Simulation summary

SrCu₂O₄ (I4₁/a, No. 88) by HSE => calculated E_gap 2.34 eV
α-Al₂S₃ (P6₁, No. 169) by HSEsol => calculated E_gap 3.83 eV [observed: band gap = 4.1 eV]
Zn₉Ge₈Ta₂O₃₀ (R3, No. 146) by r²SCAN => calculated E_gap 2.97 eV
Sr4Ga2HfWO12 (P4/m) by HSE => calculated E_gap 3.96 eV
ScBeAlC₂ (P3m1, No. 156) by HSE => calculated E_gap 1.02 eV
LiCdAl₃As₄ (P-43m, No. 215) by DD-r²SCANH with spin-orbit coupling => calculated E_gap 2.11 eV
MgIrAl₂ (P4/mmm, No. 123) by r²SCAN+rVV10 => calculated E_gap 0.00 eV
MgNi₄Th₆N₁₁ (Immm, No. 71) by HSE => calculated E_gap 0.00 eV
Ba₅Ta₂O₉(O₂) (Cmcm, No. 63) by HSE => calculated E_gap 4.48 eV
Hf₂TaN₃ (P-3m1, No. 164) by r²SCAN => calculated E_gap 0.00 eV
CaAg₂SnO₄ (C2/c, No. 15) by HSE => calculated E_gap 2.34 eV
Y₇Sc₄VN₁₂ (Cm, No. 8) by r²SCANh => calculated E_gap 0.74 eV
Ga₂Al₄O₉ (C2/c, No. 15) by HSE => calculated E_gap 6.39 eV
Cs₂NaYH₆ (Fm-3m, No. 225) by HSE => calculated E_gap 3.94 eV
Mg₂Au₃TaO₆ (C2/m, No. 12) by G0W0 with spin-orbit coupling => calculated E_gap 2.00 eV
Ga₄As₂O₉ (P2/m, No. 10) by HSEsol => calculated E_gap 4.24 eV
Mg₂HfTe₄ (P4₁22, No. 91) by HSE => calculated E_gap 1.05 eV
NaLi₃MoO₅ (P-1, No. 2) by r²SCAN+U => calculated E_gap 3.26 eV
YB₃O₆ (Pbcn, No. 60) by HSE => calculated E_gap 7.22 eV
InHF2 (Pnma) by G0W0 with spin-orbit coupling => calculated E_gap 4.70 eV
Cu₂GeTe₂S (Imm2, No. 44) by r²SCAN => calculated E_gap 0.00 eV
Be₂GaGe₂N₅ (P2₁, No. 4) by HSE => calculated E_gap 4.46 eV
Sr₂Ru₃O₁₂ (I4₁/a, No. 88) by HSE => calculated E_gap 0.00 eV
LiNbF₆ (R-3, No. 148) by G0W0 with spin-orbit coupling => calculated E_gap 9.75 eV
Cu₂SiS₃ (Cmc2₁, No. 36) by r²SCAN => calculated E_gap 1.55 eV [observed: Cu2SiS3 (Cc): band gap = 2.56 eV (powder)]
Sc₈C₃O₆ (P-31m, No. 162) by r²SCAN => calculated E_gap 0.70 eV
SnSe₂ (Pnma, No. 62) by HSE => calculated E_gap 0.71 eV [observed: SnSe2 (phase not stated): band gap = 1.0 eV (single crystal, indirect)]
Na2Ca3Co8Ge8 (I4/mmm) by HSE => calculated E_gap 0.00 eV
GdBiV₅O₁₄(AsO₄) (C2, No. 5) by r²SCAN => calculated E_gap 2.78 eV
PbCd₇Be₈Te₁₆ (P-4, No. 81) by an optimally tuned hybrid with spin-orbit coupling => calculated E_gap 1.30 eV
K5Pb3CuI12 (Pm) by HSEsol => calculated E_gap 3.35 eV
Cs2SiSe3 (C2/m) by r²SCAN+rVV10 => calculated E_gap 2.59 eV